DFT results

## USn<sub>2</sub>Cl<sub>8</sub> in C2/m
r²SCAN+rVV10 results
atomic volume: 30 Å3/atom

## K<sub>2</sub>W<sub>2</sub>O<sub>7</sub> in P2<sub>1</sub>/c
r²SCAN results
atomic volume: 15 Å3/atom
experiment: volume 14.36 Å³/atom (diffraction)

## Mg<sub>2</sub>Ni<sub>3</sub>As in P6<sub>3</sub>/mmc
r²SCAN results
atomic volume: 13 Å3/atom

## PtAg<sub>2</sub>Au<sub>5</sub> in Pbam
r²SCAN results
atomic volume: 17 Å3/atom

## RbNpN<sub>2</sub> in C2/m
r²SCAN results
atomic volume: 19 Å3/atom

## Ba2Ir3As4 in Fmmm
r²SCAN results
atomic volume: 24 Å3/atom

## BaAu2VSe4 in I222
r²SCAN+rVV10 results
atomic volume: 27 Å3/atom

## YNi<sub>4</sub>Zn in F-43m
r²SCAN results
atomic volume: 13 Å3/atom

## Ho<sub>2</sub>Fe<sub>3</sub>Si<sub>5</sub> in P4/mnc
r²SCAN results
atomic volume: 14 Å3/atom

## TlS<sub>2</sub>AtO<sub>8</sub> in C2/m
r²SCAN results
atomic volume: 18 Å3/atom

## La<sub>6</sub>Pt<sub>3</sub>Ge in P2<sub>1</sub>/m
r²SCAN results
atomic volume: 31 Å3/atom

## monoclinic Ni<sub>4</sub>B<sub>3</sub>
r²SCAN results
atomic volume: 8 Å3/atom
experiment: volume 8.52 Å³/atom (diffraction)

## La2Au3ZnGe4 in P-4m2
r²SCAN results
atomic volume: 21 Å3/atom

## Cr<sub>2</sub>TaTe<sub>6</sub> in C2/m
r²SCAN+rVV10 results
atomic volume: 28 Å3/atom

## LiBaGe<sub>2</sub> in Pnma
r²SCAN results
atomic volume: 26 Å3/atom

## MgPd2Sn2 in Pmmn
r²SCAN results
atomic volume: 20 Å3/atom

## K3U2HfS6 in C2/m
r²SCAN results
atomic volume: 25 Å3/atom

## Ba<sub>2</sub>SrCu<sub>2</sub>HgO<sub>6</sub> in P4/mmm
r²SCAN results
atomic volume: 17 Å3/atom

## RuIr6Ga in P4/mmm
r²SCAN results
atomic volume: 14 Å3/atom

## Rb<sub>2</sub>AgLuCl<sub>6</sub> in Fm-3m
r²SCAN+rVV10 results
atomic volume: 29 Å3/atom

## Sr<sub>4</sub>Mg<sub>3</sub>Rh<sub>2</sub> in C2/m
r²SCAN results
atomic volume: 31 Å3/atom

## MgCu<sub>4</sub>Sb in F-43m
r²SCAN results
atomic volume: 15 Å3/atom

## Ti<sub>4</sub>CSb<sub>2</sub>N in P-3m1
r²SCAN results
atomic volume: 15 Å3/atom

## BaRh<sub>3</sub>GeB in Cmcm
r²SCAN results
atomic volume: 18 Å3/atom

## Li2MgPdO4 in P2/m
r²SCAN results
atomic volume: 9 Å3/atom

## Tl<sub>2</sub>HgThBr<sub>6</sub> in R3
r²SCAN+rVV10 results
atomic volume: 41 Å3/atom

## Hf2RhGa2 in C2/m
r²SCAN results
atomic volume: 18 Å3/atom

## Na2Ba6Mn2Ta2O17 in P-3m1
r²SCAN+U results
atomic volume: 15 Å3/atom

## ordered SnTe<sub>0.25</sub>S<sub>0.75</sub> in Pmn2<sub>1</sub>
r²SCAN+rVV10 results
atomic volume: 28 Å3/atom

## Sc<sub>2</sub>AgAu in P4/mmm
r²SCAN results
atomic volume: 20 Å3/atom

## SrLaFe<sub>2</sub>O<sub>6</sub> in R32
r²SCAN+U results
atomic volume: 12 Å3/atom

## Ni<sub>8</sub>AlGe<sub>2</sub> in C2/m
r²SCAN results
atomic volume: 11 Å3/atom